Computed values

formula, space group, system, expt., functional, remark, maximum zone-center phonon frequency (no LO-TO splitting) [1/cm]
ZnSe, #129, +1.5% biaxial strain in the (001) plane, "unstrained ZnSe (zincblende, F-43m): highest zone-centre phonon = 207 cm⁻¹ (Raman scattering)", PET-MAD-S 1.6+D3(BJ) (machine-learned potential), without LO-TO splitting, 241
4H-Si, -, -, Si (Fd-3m): highest zone-centre phonon = 520.9 cm⁻¹ (Raman), PET-MAD-S 1.6 (machine-learned potential), without LO-TO splitting, 509
B1 AgBr, -, -, "highest zone-centre phonon = 85 cm⁻¹ (25 K, far-infrared reflection)", PBEsol, without LO-TO splitting, 87
Na3NbSe4, I-43m, -, -, PBE, without LO-TO splitting, 289
Al2PAs, #160, +4.5% biaxial strain in the (0001) plane, -, PBEsol, without LO-TO splitting, 405
YLaO3, #156, on the lattice of LaScO3, -, SevenNet-l3i5 (machine-learned potential), without LO-TO splitting, 501
MgZnO2, C2/m, "+3% uniaxial strain along [010], other dimensions held", -, PBEsol, without LO-TO splitting, 548
Ti2SrBaO6, #99, -, -, PBEsol, without LO-TO splitting, 748
ZrHfO4, #65, +1% uniaxial strain along [100], -, PBEsol, without LO-TO splitting, 775
ZnPbSeTe, #160, on the lattice of CdZnSeTe, -, SevenNet-0 (machine-learned potential), without LO-TO splitting, 209
GeSi3, #156, -2.4% biaxial strain in the (0001) plane, "Si0.75Ge0.25 (diamond-type random alloy, Fd-3m): highest zone-centre phonon = 502 cm⁻¹ (film, 300 K, Raman scattering)", PET-OMat-S (machine-learned potential), without LO-TO splitting, 505
Ti2AgIn, P4mm, "+2% uniaxial strain along [100], other dimensions held", -, PET-OMat-S (machine-learned potential), without LO-TO splitting, 266
TiSiC2, #186, -, -, PET-MAD-S 1.6 (machine-learned potential), without LO-TO splitting, 820
Li2TiWO6, P4/m, -, -, PET-MAD-S 1.6 (machine-learned potential), without LO-TO splitting, 887
In3Co, #194, -, -, SevenNet-0 (machine-learned potential), without LO-TO splitting, 194
LiC, #71, -2.25% biaxial strain in the (100) plane, "unstrained LiC (Immm): highest zone-centre phonon = 1872 cm⁻¹ (powder, Raman at room temperature)", PBE, without LO-TO splitting, 1902